Computed values

RhIrO3 (space group P21/c)
functional: r2SCAN
volume: 10.3 Å³ per atom

BaAg4S3 (space group P-1)
functional: r²SCAN+rVV10
volume: 23.0 Å³ per atom

Zr2AlGe (space group Amm2)
functional: r2SCAN
volume: 19.2 Å³ per atom

(10-11) LaCuSi surface (space group P63/mmc)
functional: r2SCAN
surface energy: 1.34 J/m²

Na3ScCl6 (space group P21/c)
functional: HSE06
volume: 24.1 Å³ per atom

SrMg3SnSbF (space group P4/nmm)
functional: r2SCAN
density: 4.07 g/cm³
energy above competing phases: 30 meV/atom
cohesive energy: 3.27 eV/atom

LiAlTe2 (space group P-4m2)
functional: r²SCAN+rVV10
volume: 29.3 Å³ per atom

BaGd2NiO5 (space group Immm)
functional: r²SCAN+U
density: 7.73 g/cm³

PbSn(BO3)2 (space group R-3)
functional: r2SCAN
density: 6.08 g/cm³
energy above competing phases: -2 meV/atom
cohesive energy: 5.70 eV/atom

LaThMg4 (space group F-43m)
functional: r2SCAN
volume: 27.1 Å³ per atom

(0001) Hf2NS2 surface (space group R-3m)
functional: r2SCAN
surface energy: 0.04 J/m²

BeW2S7 (space group C2)
functional: r2SCAN
electronic permittivity by r2SCAN: 4.89

delta-uranium trioxide
functional: HSE06
computed least direct gap: 3.59 eV
measured: UO3 (P21): band gap = 2.17 eV (experimental value quoted from Idriss)

Ba2SrPt (space group P3m1)
functional: r²SCAN+rVV10
formation energy: -0.46 eV per atom

SiC: 4H-SiC with 2 C and 1 O added, and 1 Si removed, in charge state −1, structure 91a68a
functional: r2SCAN
energy from the start: -15.80 eV

HfTaAl6 (space group P4/mmm)
functional: r2SCAN
volume: 16.3 Å³ per atom

(100) TaIr surface (space group Pmma)
functional: PET-MAD, on a structure that it relaxed and DFT didn't
adsorption energy of C by a learned potential, which relaxed the structure: 1.54 eV
adsorption energy of O by a learned potential, which relaxed the structure: -1.96 eV
adsorption energy of C less that of O by a learned potential, which relaxed the structure: 3.50 eV

Ba7Ag4Ge6 (space group Cmmm)
functional: PBE
formation energy: -0.49 eV per atom

1.15 µm AlGaSb2 film with a doping density of 1 × 10^15 cm^-3
functional: PBEsol
energy above the binaries: 4.2 meV per atom

CsBaAs (space group F-43m)
functional: HSE06
computed band gap: 1.33 eV

HfTiN2 (space group I41/amd)
functional: r2SCAN
magnetic moment: 0.00 μB per atom

wurtzite ZnTe (space group P63mc)
functional: r²SCAN+D4
formation energy: -0.55 eV per atom
measured: ZnTe (zincblende, F-43m): formation enthalpy = -119.2 kJ/mol (298 K)

(001) Na2Ru3Rh3P5 surface (space group I-4m2), different surface termination
functional: r²SCAN+rVV10
surface energy: 0.73 J/m²

OsRh6Ir4 (space group C2/m)
functional: r2SCAN
volume: 13.9 Å³ per atom